First-principles data

Calculations on CaCd3Se4 (P-43m) with Boltzmann equation in r2SCAN+rVV10 yield a r2SCAN BTE coherent share of κ_lat at 300 K of 5.00 %, an anisotropy factor κ_lat(max)/κ_lat(min) at T = 300 K from the BTE with the r2SCAN meta-GGA of 1.00, a κ_lat along the lowest-conductivity axis (T = 300 K, BTE, r²SCAN) of 2.23 W m-1 K-1, a mean relative phonon linewidth at 300 K (BTE, r2SCAN) of 2.80 % and a direction-averaged lattice thermal conductivity κ_L at 300 K from dispersion-corrected r2SCAN of 2.23 W m-1 K-1. As measured, Si2ON2 (Cmc21) has a formation enthalpy of -1.84 eV/atom (sinoite, 298.15 K). Calculations on disilicon dinitride oxide (Si2ON2) (Cmc21, no. 36) with HSE06 hybrid DFT yield an enthalpy of formation of -1.74 eV atom⁻¹. Calculations on the In3AsSe3 (100) surface (Cm, no. 8) with r2SCAN+rVV10 (remark: may be polar) yield a specific surface energy of 0.62 J m⁻². Calculations on silver orthosilicate (Ag4SiO4) (P42/n, no. 86) with DFT (PBEsol) yield a rigidity modulus of 14 GPa and an E of 39 GPa. With Meep, on r2SCAN+U with the gap of HSE06, we obtain for RbGdW2O8 (C2/c, no. 15) an ER of the wire-grid polarizer (WGP) at 248 nm of 0.6 dB and a WGP transmittance at 248 nm of 99 %. With r2SCAN meta-GGA, we obtain for a (301) slab of pentaniobium trisilicide (Nb5Si3) (I4/mcm, no. 140) a specific surface energy of 2.52 J m⁻². Measurements on TmCoO3 (Pnma) find a volume of 10.13 Å³/atom (diffraction). With r2SCAN+U, we obtain for TmCoO3 (Pnma) a volume per atom of 9.9 Å3/atom. Calculations on CuGaGeS4 (I-4, no. 82) with r2SCAN+rVV10 yield an enthalpy of formation of -0.58 eV atom⁻¹. Calculations on YRuGa3 (Pm-3m, no. 221) with r2SCAN meta-GGA yield a volume per atom of 17.4 Å3/atom. Calculations on indium monotelluride (InTe) (P63/mmc, no. 194) (temperature: 300, mass of: In, mass: 27.0) with Boltzmann equation in r2SCAN+rVV10, with In's mass set to 27 yield a κ_l,avg (300 K, BTE, r2SCAN, mass of one element modified) of 8.60 W m-1 K-1, a largest principal value of the r2SCAN BTE lattice thermal conductivity tensor at 300 K with the mass of one element artificially altered of 12.10 W m-1 K-1, a lattice thermal conductivity along the least conductive direction at 300 K (BTE, r2SCAN, one element's atomic mass modified) of 1.60 W m-1 K-1, a κ_lat anisotropy ratio (max/min) at 300 K from the r2SCAN phonon BTE with mass substitution on a single element of 7.56, an isotopically pure average lattice thermal conductivity at 300 K (r2SCAN, BTE, one element's mass changed) of 9.25 W m-1 K-1 and a r²SCAN BTE mode-averaged phonon linewidth normalized by frequency at 300 K with mass substitution on one element of 0.90 %. Calculations on erbium niobate (ErNbO4) (C2/c, no. 15) with r2SCAN meta-GGA yield an enthalpy of formation of -3.50 eV atom⁻¹. Calculations on KSbS2 (P21/c, no. 14) with r2SCAN+rVV10 yield an enthalpy of formation of -0.83 eV atom⁻¹.